C6H4BCl3N2Se (C2/m): calculated and measured properties

Volume
- calculated, HSE06+D3(BJ): 14.23 Å³/atom
- calculated, r2SCAN+rVV10: 14 Å³/atom
- calculated, r2SCAN+D3(BJ): 14.18 Å³/atom
- calculated, PET-OMAD-S+D3(BJ) (machine-learned potential): 13.33 Å³/atom
- calculated, rVV10: 14.04 Å³/atom
- calculated, r2SCAN+D3(BJ)+SOC: 14.18 Å³/atom
- expt.: 14.43 Å³/atom (296 K, diffraction)